First-principles data

trigonal In₂AlP₂As (P3m1, No. 156) by PET-OMat-S (machine-learned potential) => atomic volume 25.4 A^3/atom
rhombohedral GaAl₄P₂Sb₃ (R3m, No. 160) by PET-MAD-S 1.6 (machine-learned potential) => atomic volume 25.6 A^3/atom
monoclinic PtPdTe₂Se₂ (Pm, No. 6), uniaxial [010] strain of +2.4% by DFT (PBEsol) => atomic volume 21.8 A^3/atom
monoclinic LaAlTa₂S₈ (Cm, No. 8), (001) biaxial strain, ε = -1% by DFT (PBE) => atomic volume 23.9 A^3/atom
Pt10Zn3Sn3 (Amm2) by DFT (PBEsol) => atomic volume 15.7 A^3/atom
CdSeO3 (Pnma) by PET-OMAD-S (machine-learned potential) => atomic volume 13.5 A^3/atom [expt.: volume = 13.43 Å³/atom (298 K, diffraction)]
monoclinic Y₂O₃ (P2₁/m, No. 11), (010) biaxial strain, ε = +1.5% by DFT (r2SCAN) => atomic volume 14.0 A^3/atom [expt.: unstrained Y2O3 (Ia-3): volume = 14.91 Å³/atom (diffraction)]
trigonal Sb₂GaP₂As (P3m1, No. 156) by DFT (r2SCAN) (remark: doubtful: it relaxed to a cell whose proportions differ from the given one's by over 8%) => atomic volume 30.2 A^3/atom
rhombohedral Na₂MnV₃O₈ (R3, No. 146) by SevenNet-0 (machine-learned potential) (remark: not the ground state) => atomic volume 11.9 A^3/atom
trigonal Al₆P₂NAs₃ (P31m, No. 157) by GFN1-xTB (tight binding) => atomic volume 19.6 A^3/atom
orthorhombic PtSi (Pnma, No. 62), uniaxial [100] strain of +1.5% by DFT (PBEsol) => atomic volume 15.0 A^3/atom [expt.: unstrained PtSi (Pnma): volume = 14.95 Å³/atom (diffraction)]
trigonal Cu₂AsBr (P3m1, No. 156) by PET-OMat-S (machine-learned potential) => atomic volume 21.0 A^3/atom
cubic SnHg₃Hf₄O₁₂ (Im3̄, No. 204) by DFT (PBEsol) => atomic volume 12.9 A^3/atom
wurtzite CdSe, (0001) biaxial strain, ε = -1.6% by PET-MAD-S 1.6 (machine-learned potential) => atomic volume 28.3 A^3/atom [expt.: unstrained CdSe (P63mc): volume = 28.05 Å³/atom (diffraction)]
Cd4CF4 (I4/mmm) by DFT (PBE) => atomic volume 14.2 A^3/atom
orthorhombic SnC₂O₆ (C222, No. 21) by DFT (PBE) => atomic volume 10.7 A^3/atom